Computed values

According to DFT (r2SCAN), monoclinic Ca5SrTe6 (C2/m) has a volume of 33 Å³ per atom.

According to DFT (PBEsol), monoclinic TiCaBaSe4 (P21/m) has a volume of 28 Å³ per atom.

At the GFN1-xTB (tight binding) level, tetragonal GaIn2N3 (P-4m2) shows a volume of 16 Å³ per atom.

According to DFT (PBEsol), alpha-ferric oxide (R-3c) (remark: doubtful) has a volume of 9 Å³ per atom. In the lab, it shows a volume of 10.06 Å³/atom (diffraction).

According to WC, MoPt2-type Ni2V has a volume of 11 Å³ per atom. In experiments on it, the volume is 11.57 Å³/atom (diffraction).

At the PET-OMAD-S (machine-learned potential) level, cubic AuPAs (P213) shows a volume of 19 Å³ per atom.

At the PET-OMAD-S (machine-learned potential) level, rhombohedral Hg3Cd4Se3Te4 (R3m) shows a volume of 32 Å³ per atom.

At the PET-OMat-S (machine-learned potential) level, hexagonal ScAs (scandium arsenide) (P63/mmc) shows a volume of 21 Å³ per atom. Experimentally, ScAs (Fm-3m) has a volume of 20.39 Å³/atom (diffraction).

According to DFT (PBEsol), rhombohedral AlCr2YO6 (R3) (R3 ordering, 62% unlike pairs) (remark: not the ground state) has a volume of 10 Å³ per atom.

At the optB86b-vdW level, trigonal WTa2Si3C6 (P3m1) shows a volume of 12 Å³ per atom.

At the PET-OMat-S (machine-learned potential) level, hexagonal ZrTe (zirconium monotelluride) (P63mc) shows a volume of 29 Å³ per atom. Experimentally, ZrTe (P-6m2) has a volume of 23.68 Å³/atom (diffraction).

At the PET-OMat-S (machine-learned potential) level, TiV2Cu (P4mm) shows a volume of 14 Å³ per atom.

At the DFT (PBEsol) level, hexagonal Ga2Mo (P6222) (under biaxial strain of -1.5% in the (0001) plane) shows a volume of 17 Å³ per atom.

At the r2SCAN+rVV10 level, PtIr2Ge4 (R-3m) shows a volume of 17 Å³ per atom.

At the r2SCAN+SOC level, BaLa2Ir (R-3m) shows a volume of 41 Å³ per atom.

At the r2SCAN+D3(BJ)-ATM level, GeH3Cl (Cmc21) (at 1 GPa) shows a volume of 15 Å³ per atom.